DFT results

LaRbO₂ [R-3m], (11-20) surface, 7.5 Å film / PBE / ionisation energy 3.21 eV
OsCoSb4 [P2/m] / LDA / enthalpy of formation -0.14 eV per atom
ordered W₀.₅Mo₀.₅Te₂ [P-6m2], neutral interstitial molybdenum (Moᵢ), 24-atom cell / rev-vdW-DF2 / greatest distance moved by any host atom 1.495 angstrom
rutile TiO₂ [P4₂/mnm], (110) surface, 6.4 Å film / r2SCAN / ionisation energy 7.88 eV; vs experiment: ionisation energy = 8.2 eV ((110) face)
NbW2MoS8 [Pmm2], neutral S vacancy (site 4 of 4), 24-atom cell, from the pure elements / r²SCAN+rVV10 (remark: doubtful: it includes the strain energy of another functional's geometry) / formation energy E_f 3.60 eV
alpha-GeSe, 2D sheet, 2 layers / HSE06@PBE / ionisation energy 4.76 eV; vs experiment: GeSe (orthorhombic layered, Pnma): ionisation energy = 5.48 eV (XPS)
wurtzite GaAs, (10-10) surface, 10.3 Å film / LDA / electron affinity χ 4.12 eV; vs experiment: GaAs (F-43m): electron affinity = 4.07 eV (p-type)
rock salt LiCl, (110) surface, 12.6 Å film / HSE06@PBE / calculated direct band gap 6.373 eV; vs experiment: bulk LiCl (Fm-3m): band gap = 9.5 eV (approximate, exciton absorption not clearly separated, optical absorption)
K4NaCl5 [R-3m], (11-20) surface, 6.6 Å film / PBE / average nearest-neighbor distance 3.021 angstrom / slab thickness between the outermost nuclei 4.480 angstrom / closest atom–atom distance 2.769 angstrom
AgMg₂Li [Fm-3m], (110) surface, 4.7 Å film / r²SCAN+rVV10 / E_vac − E_F 3.64 eV
face-centered cubic Ru, (311) surface, 13.5 Å film / PBE / density of states within about 0.2 eV of the Fermi energy 1.190 states/eV per atom
Zr2Ag [I4/mmm], (001) surface, 17.9 Å film / PET-MAD-S 1.6 (machine-learned potential) / surface energy per unit area 2.54 J/m²
B27 TiSi / PBE / volume 14.9 Å³ per atom
Mg3Bi [Pm-3m], (111) surface, 15.8 Å film / PBEsol / surface energy per unit area 0.53 J/m²
Hg₃Cd₂ZnS₃Te₃ [Cm], (010) surface, 6.5 Å film / r2SCAN / surface energy per unit area 0.26 J/m²
ordered In₀.₅Ga₀.₂₅Al₀.₂₅P [R3m], neutral phosphorus vacancy (V_P) (next to 1 Ga and 3 In), 32-atom cell / PBE / average outward displacement of the defect's nearest neighbors -0.142 angstrom / greatest distance moved by any host atom 0.263 angstrom